DFT results

silicon(IV) oxide (SiO2) [I-42d, tetragonal] by hybrid DFT (HSE06) => calculated band gap 7.7 eV [experiment: SiO2 (phase not stated): band gap 9.0 eV (indirect)]
RhPdNi2Ge2 [P4mm] by DFT (r2SCAN) => calculated band gap 0.0 eV
R-Nb2O5 [C2/m], +2% uniaxial strain along [010] by DD-r2SCANH => calculated band gap 4.4 eV [experiment: unstrained Nb2O5 (amorphous): band gap 3.4 eV]
Sr2AsI [R-3m, rhombohedral], under uniaxial strain of +3% in the [1-100] direction, other dimensions fixed by DD-PBE0+SOC => calculated band gap 2.5 eV
Sr2Cu3O5 [Cmmm] by PBEsol+U => calculated band gap 0.0 eV
Zn3CdSe3Te [P3m1, trigonal], +0.75% [11-20] uniaxial strain by B1WC => calculated band gap 0.7 eV
ScBaSiF [P4/nmm, tetragonal], (100) in-plane biaxial strain of -0.75% by HISS (remark: doubtful: the k-points may have missed a band edge, or a crossing of bands) => calculated band gap 1.6 eV
PtTa [P4/mmm, tetragonal] by HSE12 => calculated band gap 0.0 eV [experiment: PtTa (phase not stated): band gap 0 eV (a metal, no gap)]
PtNb7 [P4/mmm, tetragonal] by DFT (r2SCAN) => calculated band gap 0.0 eV
CuCdMg [P4/nmm, tetragonal] by r2SCAN+SOC => calculated band gap 0.0 eV
ScGa4YN6 [P3m1, trigonal], using the YGa4AlN6 cell parameters by GW (G₀W₀@PBE) => calculated band gap 3.2 eV
In2BaO2 [I4_1/amd, tetragonal], using the BaAu2O2 cell parameters by hybrid DFT (HSE06) => calculated band gap 0.0 eV
SnZrO4 [P2_1/c, monoclinic] by HISS => calculated band gap 5.4 eV
RaSnF6 [R-3], at 12 GPa by SOGGA11-X => calculated band gap 10.1 eV
Al4InPSb4 [I-4, tetragonal] by PBEsol+D3(BJ) => calculated band gap 1.2 eV
CuAu [Pmmn, orthorhombic] by DFT (PBEsol) => calculated band gap 0.0 eV
SrNiPtZn2 [Cmcm] by hybrid DFT (HSE06) => calculated band gap 0.0 eV
Al5Rh4Ru [P4/mmm, tetragonal] by hybrid DFT (HSE06) => calculated band gap 0.0 eV
In3Al3Sb2As4 [P3m1], at 4 GPa by revM11 => calculated band gap 5.3 eV
Zr4AgZn3 [P4/mmm] by HSEsol => calculated band gap 0.0 eV
Sr2CuInO3S [P4/nmm], -0.8% biaxial strain in the (001) plane by hybrid DFT (HSE06) => calculated band gap 2.0 eV [experiment: unstrained Sr2CuInO3S (P4/nmm): band gap 2.29 eV (powder, diffuse reflectance)]
MoP [P-6m2], +1.6% uniaxial strain along [1-100] by hybrid DFT (HSE06) => calculated band gap 0.0 eV [experiment: unstrained MoP (P-6m2): band gap 0 eV (a metal, no gap)]
NbNi2Al [P4/mmm], on the lattice of NbPd2Al by hybrid DFT (HSE06) => calculated band gap 0.0 eV [experiment: unstrained NbNi2Al (Fm-3m): band gap 0 eV (a metal, no gap)]
MoWTaNb [Pmmm, orthorhombic] by DFT (PBEsol) => calculated band gap 0.0 eV
CdBeO2 [I-42d, tetragonal], under uniaxial strain of +2% in the [100] direction, other dimensions fixed by hybrid DFT (HSE06) => calculated band gap 2.8 eV
Al5NAs4 [R3m, rhombohedral] by hybrid DFT (HSE06) => calculated band gap 0.5 eV
magnesium fluorotitanate (MgTiF6) [Fm-3m, cubic], using the MgZrF6 cell parameters by HISS => calculated band gap 7.6 eV
BeRbK3Sb2 [R3m, rhombohedral] by hybrid DFT (HSE06) => calculated band gap 1.6 eV
In2KCs2I5 [C2/m, monoclinic] by rev-vdW-DF2 => calculated band gap 2.3 eV
ordered MgSi0.5Sn0.5 [I4/mmm, tetragonal] by DFT (LDA) => calculated band gap 0.0 eV
wurtzite zinc(II) sulfide, (10-10) in-plane biaxial strain of +1% by DD-RSH-CAM => calculated band gap 3.9 eV [experiment: unstrained ZnS (2H, P63mc): band gap 3.91 eV (2 K, gap at Gamma)]
CuC4N3 [Ima2] by r2SCAN+rVV10 => calculated band gap 2.9 eV